Be1 S1 Te2 Zn2 (space group P63mc, hexagonal), (11-20) in-plane biaxial strain of +3% by DFT-PBEsol -> cell volume per atom 23.9 Å³ per atom
Al3 Cu1 Ni1 Pt1 (space group P4mm, tetragonal) by vdW-DF3-opt2 -> cell volume per atom 13.2 Å³ per atom
C3 Hf1 Nb1 Ti1 (space group Imm2, orthorhombic) by DFT-HSE06 -> cell volume per atom 11.2 Å³ per atom
Li3LaSb2 (space group P-3m1) by MS1 -> cell volume per atom 22.8 Å³ per atom
Cd2Hg2ZnS5 (space group I-4m2), -1.5% biaxial strain in the (001) plane by DFT-r2SCAN -> cell volume per atom 24.1 Å³ per atom
Al3 As2 Ga2 In1 P4 (space group C2, monoclinic) by DFT-r2SCAN -> cell volume per atom 22.0 Å³ per atom
As2 Bi1 La3 (space group P-3m1, trigonal) by HISS -> cell volume per atom 31.8 Å³ per atom
rhombohedral KNbO3, (0001) in-plane biaxial strain of -1% by LAK -> cell volume per atom 13.4 Å³ per atom; vs experiment: unstrained KNbO3 (P4mm): volume 12.98 Å³/atom (diffraction)
Al1 As1 Ga1 N1 (space group P3m1, trigonal) by DFT-r2SCAN -> cell volume per atom 16.6 Å³ per atom
Pd1 Ti5 (space group Cmmm, orthorhombic) by PET-OMAD-S (machine-learned potential) -> cell volume per atom 16.0 Å³ per atom
As1 S2 (space group C2, monoclinic) by HSE06+D3(BJ) -> cell volume per atom 21.8 Å³ per atom
D03 Fe3Ga (space group Fm-3m) by DFT-PBEsol (remark: doubtful) -> cell volume per atom 11.4 Å³ per atom; vs experiment: Fe3Ga (Pm-3m): volume 12.67 Å³/atom (diffraction)
Pt2InF8 (space group C2/m), +3% biaxial strain in the (010) plane by r²SCAN+SOC -> cell volume per atom 16.1 Å³ per atom
Hf1 Mg2 Pt3 (space group P4/mmm, tetragonal) by DFT-HSE06 -> cell volume per atom 16.7 Å³ per atom
Hg1 Sb4 Sn2 Zn1 (space group I-4, tetragonal), pressurized to 4.5 GPa by DFT-r2SCAN -> cell volume per atom 30.6 Å³ per atom
HfMo2Si6 (space group C222) by AM05 -> cell volume per atom 13.9 Å³ per atom